[GFN1-xTB (tight binding)] Ge7C (space group Amm2) (remark: without LO-TO splitting): top zone-centre optical mode = 378 cm^-1
[PBEsol] γ-SnF2: mean atomic volume = 17.4 Å³/atom [measured: SnF2 (P212121): volume = 18.11 Å³/atom (diffraction)]
[HSE06] W2S3Te (space group P3m1): computed lowest direct band-gap energy E_dir = 1.318 eV
[HSE06] PbI2, freestanding sheet: computed band-gap energy = 3.27 eV